Simulation summary

SrRh4Si3 in P4/mmm, neutral Sr interstitial, 32-atom cell / MVS / density of states N(E) averaged over approximately EF ± 0.4 eV: 0.395 states/eV per atom
(001) ordered SrSe0.8Te0.2 surface in I4/m, no. 87, film 12.6 angstroms in thickness / r2SCAN+D3(BJ) / electron affinity χ: 2.15 eV
TiRhAs in Pnma, no. 62, Hf on the Ti site, 1 out of 8 / r2SCAN+rVV10 (remark: doubtful: the average over energy may be far from the value at the Fermi level itself, and can even change the other way) / density of states N(E) averaged over approximately EF ± 0.4 eV: 0.388 states/eV per atom
(100) HfAu4Ga surface in Cmmm, no. 65, film 4.9 angstroms in thickness / PBEsol / density of states N(E) averaged over approximately EF ± 0.2 eV: 0.650 states/eV per atom
SnPt4Se10 in P-3m1, no. 164, neutral native Pt interstitial, periodic cell with 45 atoms / r2SCAN+D3(BJ) / maximum displacement of a host atom from its unrelaxed position: 0.426 angstrom
Ni3AuC in Pm-3m, no. 221, N on the C site, 1 out of 7 / r2SCAN+rVV10 / density of states N(E) averaged over approximately EF ± 0.4 eV: 0.833 states/eV per atom / spin polarization near EF: -21.66 % / net spin magnetic moment per cell: 6.591 μB / maximum site-projected spin moment: 0.325 μB
ordered Ba1.5Ca0.5Mg in P4/mmm, no. 123 / r²SCAN / density of states N(E) averaged over approximately EF ± 0.2 eV: 1.062 states/eV per atom
V3CrAl2C2 in P3m1, no. 156 / PBEsol / a: 2.866 angstrom / lattice constant c: 12.88 angstrom / density: 5.124 g/cm³ / average nearest-neighbor distance: 2.153 angstrom / smallest interatomic separation: 1.946 angstrom
CaMn2As2 in P-3m1, no. 164 / PBEsol / density of states N(E) averaged over approximately EF ± 0.4 eV: 0.497 states/eV per atom / maximum site-projected spin moment: 3.300 μB
(010) HgZn2SSe2 surface in Imm2, no. 44, film 4.0 angstroms in thickness / r²SCAN / electron affinity χ: 3.71 eV
LaScO3 in P21/m, neutral La vacancy, 30-atom cell / HISS (remark: doubtful) / calculated widest band gap in the vicinity of the Fermi level: 2.902 eV; vs observed: undoped LaScO3 (Pnma): band gap = 6.0 eV (onset of optical conductivity)
Nb4Co3Ni5 in Amm2, no. 38 / mTASK / calculated energy gap: 0.00 eV
Zr8CN2 in C2/m, no. 12 / r2SCAN+D3(BJ) / formation energy: -0.93 eV/atom
La2ZrRh4Sb3 in P-4m2, no. 115 / HSE06 / density of states N(E) averaged over approximately EF ± 0.4 eV: 0.529 states/eV per atom
BaPt4Al6 in P-6m2, no. 187, neutral antisite Al on the Pt sublattice (9-fold site), periodic cell with 33 atoms / PBEsol / density of states N(E) averaged over approximately EF ± 0.4 eV: 0.337 states/eV per atom
ZrPd2Si2 in Cmc2_1, no. 36 / r²SCAN / density of states N(E) averaged over approximately EF ± 0.2 eV: 0.367 states/eV per atom
(010) WVO4 surface in Pbcn, no. 60, film 11.0 angstroms in thickness / r²SCAN (remark: not the ground state) / maximum site-projected spin moment: 2.163 μB
KNaTiF6 in P312, no. 149, neutral native Ti interstitial, periodic cell with 27 atoms / PBEsol+SOC / net spin magnetic moment per cell: 3.998 μB / maximum site-projected spin moment: 1.085 μB / maximum absolute site-resolved orbital moment m_orb: 0.052 μB
(001) YFeF6 surface in Fm-3m, no. 225, film 4.1 angstroms in thickness / PBEsol / surface energy: 0.71 J/m2
(110) VAlO3 surface in P2_1/m, no. 11, film 10.4 angstroms in thickness / r2SCAN+D3(BJ)-ATM (remark: not the ground state; doubtful: it includes the strain energy of another functional's geometry) / surface energy: 1.33 J/m2
TiIrGe in P-62c, no. 190, neutral vacancy on the Ir sublattice (10-fold site), 36-atom supercell, referenced to the pure elements / SCAN (remark: doubtful: it includes the strain energy of another functional's geometry) / E_form: 3.27 eV
Hf2CoSi2 in C2/m, no. 12, Ge on the Si site (next to 3 Co, 5 Hf and 1 Si), 1 out of 12 / r²SCAN / density of states N(E) averaged over approximately EF ± 0.4 eV: 0.561 states/eV per atom
(100) RuNiSi surface in Pnma, no. 62, film 8.2 angstroms in thickness / HSE12s / calculated energy gap: 0.00 eV
Ti3Pt2NiGe3 in Imm2, no. 44 / TM (remark: doubtful: it includes the strain energy of another functional's geometry) / formation energy: -0.77 eV/atom